At the r²SCAN level, the (001) surface of CoNi2Cu4 (space group I4/mmm) shows a ΔE_H* (r2SCAN) of -0.26 eV, a ΔE_S* (r2SCAN) of -1.86 eV and a hydrogen adsorption energy minus sulfur adsorption energy with the r2SCAN meta-GGA functional of 1.59 eV. According to r²SCAN, LiScTe2 (space group P3m1, trigonal) has a crystal density of 4.46 g/cc, an energy above the lowest-energy combination of other phases of 37 meV atom⁻¹ and a cohesive energy of 3.89 eV/atom. At the GGA-PBEsol level, the (01-12) face of Mg4Cr3TiN8 (space group R-3m, rhombohedral) shows a surface energy σ of 0.99 J/m². At the r2SCAN+rVV10 level, HfGeSb6Te12 (space group P3m1) shows a bulk modulus B0 of 29 GPa. According to r2SCAN+rVV10, B7O2N5F2 (space group P2_1, monoclinic) has an energy above the lowest-energy combination of other phases of 24 meV atom⁻¹. As measured, LaMn2Ge2 (I4/mmm) has an ordered moment of 3 μB (for Mn, 2 K, neutron diffraction) and a saturation moment per atom of 0.6 μB (ThCr2Si2 type, powder, 4.2 K, at 20 kOe, Faraday method). At the r²SCAN level, LaMn2Ge2 (space group I4/mmm, tetragonal) shows a highest magnetic moment on any atom of 3.72 μB, a μ_0M_s of 0.00 T, a magnitude of the spin polarization at the Fermi level of 0.00 % and a FM stabilisation energy against the most favourable competing order of -113 meV per magnetic atom. According to r2SCAN+U, Y11CuW12O48 (space group P1, triclinic) has a V/N of 12.9 Å3/atom. According to r2SCAN0, Er6MnAl5O18 (space group P-1, triclinic) (remark: 4f levels left out) has a calculated energy band gap of 4.39 eV. According to r²SCAN, RhAuBi2 (space group P-3m1, trigonal) has a bulk modulus B0 of 96 GPa. At the r²SCAN level, Ba4Al6O13 (space group R32) shows an E_form of -3.28 eV/atom. At the HSE level, LiSrGaAl2N4 (space group P-1, triclinic) shows a calculated energy band gap of 4.15 eV. According to r²SCAN, Ba2SrIrO6 (space group C2/m) has a net magnetization of 0.00 μB/atom.